DFT results

Task: estimate the vdW-DF3-opt2 result for a neutral Ag vacancy (site 3 of 3) in Ag2SnSe3 [Fdd2] (24-atom cell, from the pure elements) (remark: doubtful: it includes the strain energy of another functional's geometry).
Answer: defect formation energy 0.3 eV

Q: What does r2SCAN meta-GGA give for WMo2Ge6 [Immm]?
A: The unit cell dimension a is 3.320 Å, the cell parameter along the b axis is 8.185 Å, the c is 9.966 Å, the crystal density is 9.951 g/cc, the mean NN distance is 2.664 Å and the shortest nearest-neighbor distance is 2.646 Å.

Q: What does PET-OMat-S (machine-learned potential) give for Ru2YGeSi [I4mm]?
A: The lowest Γ-point phonon frequency excluding acoustic modes (imaginary reported as negative) is 121.5 1/cm.

Q: What does HSE06 hybrid DFT give for the (010) surface of In4GaAs4Sb [Cm] (8.6 Å film)?
A: The computed energy gap is 1.5 eV.

Task: estimate the DFT-LDA result for FeNiZn2 [P4/mmm].
Answer: mean density of states in a window of roughly ±0.2 eV centred on EF 0.541 states/eV per atom, average Fermi velocity 4.185 10⁵ m/s, near-EF spin polarization -41.42 % and largest local magnetic moment (spin contribution) 2.395 μ_B

Q: What does r2SCAN meta-GGA give for a (100)-oriented ZnAuMg6 surface [I4/mmm] (slab thickness = 6.8 Å)?
A: The mean density of states in a window of roughly ±0.2 eV centred on EF is 0.358 states/eV per atom.

Task: estimate the DFT (PBEsol) result for AlGaBa [P4/nmm].
Answer: mean atomic volume 27 Å³ per atom

Q: What does DFT (PBEsol) give for Hf4FeNiAs2 [Pm]?
A: The mean atomic volume is 17 Å³ per atom.

Q: What does HSE06 hybrid DFT give for the point defect V(Sc) (q = 0) (next to 2 P, 1 S and 3 Sb) in Sc4Sb2PS [P2/m] (supercell of 32 atoms)?
A: The mean density of states in a window of roughly ±0.4 eV centred on EF is 0.226 states/eV per atom.

Q: What does r2SCAN meta-GGA give for the point defect In(Sn) (site 2 of 2) in Sn4MgTe5 [C2/m] (1/12 substitution)?
A: The computed energy gap between occupied and unoccupied states is 0.000 eV.

Q: What does r2SCAN meta-GGA give for a (10-10)-oriented GaFe3Ta2 surface [P63/mmc] (slab thickness = 4.2 Å)?
A: The surface energy γ is 3.0 J/m^2.

Q: What does v2-sregTM give for BaSrVO4 [Cmcm]?
A: The mean density of states in a window of roughly ±0.4 eV centred on EF is 0.318 states/eV per atom, the near-EF spin polarization is 89.43 % and the largest local magnetic moment (spin contribution) is 0.925 μ_B.

Task: estimate the HISS result for a (010)-oriented NaBH3 surface [P-1] (slab thickness = 12.7 Å).
Answer: ionization potential (IP) 5.9 eV

Q: What does N12 give for a neutral Sn-on-Al antisite (4-fold site) in Ba3Sr2Al5Sn [P-6m2] (33-atom cell, from the pure elements) (remark: doubtful: it includes the strain energy of another functional's geometry)?
A: The defect formation energy is -0.5 eV.

Task: estimate the DFT (PBEsol) result for the point defect Pd(Cu) (next to 10 Cu and 2 Ge) in Cu8Ge [I4/mmm] (1/24 substitution).
Answer: unit cell dimension a 7.644 Å, c 3.649 Å, ⟨d⟩ from the doped site to its 12 NNs 2.593 Å and ΔV_atom/V_atom 1.222 %

Task: estimate the DFT (PBEsol) result for NbTi3C2N2 [Cmmm].
Answer: mean density of states in a window of roughly ±0.4 eV centred on EF 0.353 states/eV per atom

Q: What does M06-HF give for Ag3TeSe2SF [Cm]?
A: The computed energy gap is 6.9 eV.

Q: What does PBE0 give for the point defect Re(Ta) (site 2 of 2) in Ta3N5 (tantalum(V) nitride) [Cmcm] (1/18 substitution) (remark: doubtful)?
A: The computed width of the largest electronic gap close to EF is 1.818 eV.

Q: What does r2SCAN meta-GGA give for a (10-10)-oriented Pd7Pt2 surface [P-62m] (slab thickness = 6.6 Å)?
A: The mean NN distance is 2.656 Å, the geometric slab thickness excluding atomic radii is 4.563 Å and the shortest nearest-neighbor distance is 2.627 Å.

Task: estimate the HSE06+D3(BJ) result for a 2D sheet of AlNi5Se2 [I4/mmm] (2 ML).
Answer: computed energy gap 0.0 eV

Task: estimate the DFT (PBEsol) result for Ti6SiC2 [P-6].
Answer: mean atomic volume 13 Å³ per atom

Q: What does PBEsol+SOC give for a (100)-oriented Cu4Ni4Pd surface [I4/mmm] (slab thickness = 7.6 Å) (remark: doubtful: it includes the strain energy of another functional's geometry)?
A: The surface energy γ is 2.1 J/m^2.

Task: estimate the DFT (PBEsol) result for a (110)-oriented AlFeMnMo surface [F-43m] (slab thickness = 4.1 Å).
Answer: E_vac − EF 4.9 eV

Q: What does HSE12s give for the (101) surface of scheelite-type LuVO4 [I41/a] (13.5 Å film)?
A: The computed Eg^dir is 4.849 eV.
In experiments on bulk LuVO4 (I41/amd), the band gap is 3.76 eV (optical absorption).